First-principles data

rubidium hexafluoronickelate(IV) (Rb₂NiF₆) (space group Fm3̄m), O on the F site (O_F), doped with 16.7% oxygen by DFT (PBE) -> theoretical highest occupied to lowest unoccupied eigenvalue gap 0.000 eV
3R-tungsten disulfide, two-dimensional structure, thickness of 2 layers by vdW-DF -> VBM depth below vacuum 5.5 eV [experimental value: WS2 (R3m): ionisation energy = 5.74 eV (film, 1 layer)]
ordered CdSe₀.₅Te₀.₅ (space group P3m1), Bi on the Te site (Bi_Te), site fraction 1/9 by DFT (LDA) -> cell length a 4.358 Å, c-axis length 7.248 Å, mean distance between the dopant and its 4 nearest neighbours 2.776 Å, relative change in volume per atom 0.289 %
Al₂InP₃(112̄0) (space group P3m1), d_slab = 8.0 Å by DFT (PBE) -> VBM depth below vacuum 5.6 eV